DFT results

According to DFT-r2SCAN, C2CuNa (space group P4/mmm, tetragonal) (+0.5% uniaxial strain along [100]) (remark: doubtful) has a static permittivity of 6.5.
According to N12, cubic diamond (C) (+3.38% shear strain between [001] and [110]) has a static permittivity of 6.5. Experiment gives unstrained C (diamond, Fd-3m) a static permittivity of 5.5.
According to DFT-r2SCAN, AlO6ScZn3 (space group R3m, rhombohedral) has a static permittivity of 11.3.
At the DFT-PBEsol level, YScIn2N4 (space group C2/m) (-2.4% biaxial strain in the (001) plane) shows a static permittivity of 49.3.
According to DFT-r2SCAN, InO4Rb2Tl (space group P2/m, monoclinic) (-1% biaxial strain in the (010) plane) has a static permittivity of 11.7.
At the DFT-r2SCAN level, BaK2O7Ta2 (space group I4/mmm, tetragonal) (remark: doubtful: two programs disagree under PBEsol) shows a static permittivity of 39.5.
According to SOGGA, oxide argyrodite BrLi6O5P has a static permittivity of 9.9.
At the DFT-r2SCAN level, ordered In0.5Al0.25Ga0.25P0.75As0.25 (space group Cm, monoclinic) shows a static permittivity of 12.0.
At the DFT-PBEsol level, Au2Cs2Te4Th (space group C2/m, monoclinic) (remark: doubtful) shows a static permittivity of 12.4.
According to DFT-r2SCAN, Cu2LaO4Y (space group P-3m1, trigonal) has a static permittivity of 11.7.
At the DFT (LDA) level, Mg2O4Pd (space group Cmmm, orthorhombic) shows a static permittivity of 8.7.
At the DFT-PBEsol level, ordered BeSnP1.5As0.5 (space group C2, monoclinic) (+2.4% biaxial strain in the (001) plane) (remark: doubtful) shows a static permittivity of 14.1.
At the DFT-r2SCAN level, Cs5H4F (space group R-3m) shows a static permittivity of 8.6.
According to DFT-PBEsol, ordered FrCs1.5Rb0.5H3 (space group Cm, monoclinic) has a static permittivity of 10.4.
According to DFT-PBEsol, InO3Y (space group Pna21, orthorhombic) has a static permittivity of 20.2. Experimentally, InO3Y (P63cm) has a static permittivity of 10 (295 K, impedance spectroscopy).
According to DFT-PBEsol, Ba2MgO6Se (space group Fm-3m, cubic) (remark: doubtful) has a static permittivity of 16.3.